At the LDA+U level, Fe2NaIO6 (R3) shows a calculated direct band gap of 1.934 eV.
At the DFT-HSE06 level, BiCu2LaO2Se2 (P4mm) (+1.5% biaxial strain in the (100) plane, other dimensions held) shows a calculated direct band gap of 0.863 eV, a ΔE vs. the undeformed cell of 4.370 meV atom⁻¹ and an average in-plane stress (tensile positive) of 2.531 GPa.
According to DFT-HSE06, Ge3SnO6 (R-3) has a calculated direct band gap of 2.838 eV.
According to DD-r²SCANH, Mg2CdO3 (magnesium cadmium oxide) (P-3m1) has a calculated direct band gap of 5.083 eV.
At the M06-SX level, Mg2CdZnO4 (magnesium cadmium zinc oxide) (P-4m2) (-1% uniaxial strain along [001]) shows a calculated direct band gap of 3.198 eV.
At the GW (G₀W₀@PBEsol) level, MgHg2Se3 (magnesium mercury selenide) (Cmc21) shows a calculated direct band gap of 0.728 eV.
At the HISS level, Ga2Al3Sb2As3 (Cm) (-0.5% biaxial strain in the (001) plane) shows a calculated direct band gap of 1.933 eV, a ΔE vs. the undeformed cell of 0.529 meV atom⁻¹ and an average in-plane stress (tensile positive) of -0.689 GPa.
According to DFT-r2SCAN, Al3PAsSb (C222) has a calculated direct band gap of 1.398 eV.
According to DFT-r2SCAN, Cu4Zr2Se3S3 (Cm) (-4.5% biaxial strain in the (001) plane, other dimensions held) has a calculated direct band gap of 0.440 eV.
Experiment gives Cs2PtCl6 (Fm-3m) at ambient pressure an optical gap of 2.16 eV (powder). According to HSE06@PBE, vacancy-ordered double perovskite Cs2PtCl6 (Fm-3m) (at 2 GPa) has a calculated direct band gap of 3.141 eV.
At the PBEsol0 level, Sr4SnAs (strontium tin arsenide) (Cmcm) (remark: doubtful) shows a calculated direct band gap of 0.533 eV.
Measurements on SiC (3C, F-43m) find a smallest direct gap of 6.0 eV (298 K). According to QSGW, 4H-SiC has a calculated direct band gap of 4.744 eV.
At the DFT-HSE06 level, AlGa2N2P (Imm2) (+1.5% biaxial strain in the (100) plane) shows a calculated direct band gap of 0.923 eV, a ΔE vs. the undeformed cell of 6.355 meV atom⁻¹ and an average in-plane stress (tensile positive) of 4.971 GPa.
According to DFT-PBEsol, CdBeSr4P2As2 (Pm) has a calculated direct band gap of 0.412 eV.
According to B3PW91, SrMg5Bi4 intermetallic (P-3m1) has a calculated direct band gap of 1.014 eV.
At the DFT-HSE06 level, In4AlSb3P2 (Cm) (+1% biaxial strain in the (001) plane) shows a calculated direct band gap of 0.706 eV.
According to DFT (LDA), Ga2Al2SbAs3 (Pmm2) (+1.5% biaxial strain in the (001) plane) has a calculated direct band gap of 0.567 eV.
At the DFT-HSE06 level, Pt3Ti3Ge2C (I-4m2) shows a calculated direct band gap of 1.360 eV.
At the r²SCANh level, TaAg3Se2Te2 (Cmm2) shows a calculated direct band gap of 2.521 eV.
In the lab, unstrained As2Se3 (phase not stated) shows a smallest direct gap of 2.2 eV (single crystal, optical absorption and photoconduction). At the r²SCAN+D3(BJ) level, As2Se3 (P-3m1) (+2.4% biaxial strain in the (0001) plane) shows a calculated direct band gap of 0.532 eV.
At the CAM-B3LYP level, K2MgTe2 (potassium magnesium telluride) (Ibam) shows a calculated direct band gap of 5.837 eV.
At the DFT-HSE06 level, Sr2CAs2ClBr (Cm) (-0.5% uniaxial strain along [010]) shows a calculated direct band gap of 1.986 eV, a ΔE vs. the undeformed cell of 0.040 meV atom⁻¹ and an axial stress under uniaxial loading (tensile positive) of -0.086 GPa.
According to WC, GaVO4 (gallium vanadium oxide) (C2/m) (on the lattice of AlVO4) has a calculated direct band gap of 2.470 eV.
At the DFT (LDA) level, B2PAs (P-4m2) (at 16 GPa) shows a calculated direct band gap of 1.246 eV.
At the rSCAN level, Hf3TiRh4Bi4 intermetallic (P-43m) shows a calculated direct band gap of 0.787 eV.
According to DFT (LDA), Cs2RbRhCl6 (Fm-3m) has a calculated direct band gap of 1.766 eV.
According to r²SCANh, Ba4CaSe5 (barium calcium selenide) (R-3m) (on the lattice of Ba4CaTe5) has a calculated direct band gap of 3.292 eV.
At the DFT-PBEsol level, InBiO3 (R-3) (at 2 GPa) shows a calculated direct band gap of 1.646 eV.
At the DFT (LDA) level, Ba4SeS2Te (Pmmm) (+1% uniaxial strain along [001]) shows a calculated direct band gap of 1.643 eV.
According to DFT-r2SCAN, Ca2SrSSe2 (Immm) has a calculated direct band gap of 3.134 eV.
At the DFT-HSE06 level, GaAlN2 (gallium aluminum nitride) (Pmmn) (-1% biaxial strain in the (100) plane) shows a calculated direct band gap of 3.852 eV.
According to PBE0, SrCaAuP (F-43m) has a calculated direct band gap of 1.543 eV.